DFT results

crystal	space group	system	measured	theory	remark	result
In₃B₅N₈	P3m1	-	-	DFT (LDA)	doubtful: it includes the strain energy of another functional's geometry	formation energy -0.3 eV per atom
trigonal GeSb₄Te₇	-	-	formation enthalpy -135.32 kJ/mol (layered tetradymite-like, 298 K, silver-saturated, extrapolated from 455-505 K, EMF of galvanic cells)	rev-vdW-DF2	-	formation energy -0.1 eV per atom
Zr2WTaSi4	Pm	-	-	DFT (LDA)	-	volume 16 Å³ per atom
stannite Cu₂MnSnS₄	I-42m	(100) plane strained biaxially by +0.75%	unstrained Cu2MnSnS4 (I-42m): a = 5.52, c = 10.812 Å (295 K, powder XRD); unstrained Cu2MnSnS4 (tetragonal, I-42m): density 4.38 g/cm³	DFT (PBE)	-	lattice constant c 10.97 Å; density 4.285 g/cm³; mean distance to the nearest neighbour 2.352 Å; shortest distance from Cu to its first shell of neighbours 2.322 Å; longest distance from Cu to its first shell of neighbours 2.327 Å; strain normal to the (100) plane -1.006 %
Cu₅NiSn₂	Amm2	pressurized to 2.5 GPa	-	DFT (PBEsol)	-	volume 13 Å³ per atom
Cd₄InGaO₆	P2/m	-	-	DFT (r2SCAN)	-	computed band gap 0.0 eV
ilmenite-type MgGeO₃	-	-	MgGeO3 (Pbca): optical gap 5.68 eV (polycrystal, 295 K, diffuse reflectance)	DFT (r2SCAN)	-	computed smallest direct gap 4.802 eV
CdHg₂Te₃	C2	[100] axis strained uniaxially by +1.5%	-	MACE-MPA-0 (machine-learned potential)	-	volume 34 Å³ per atom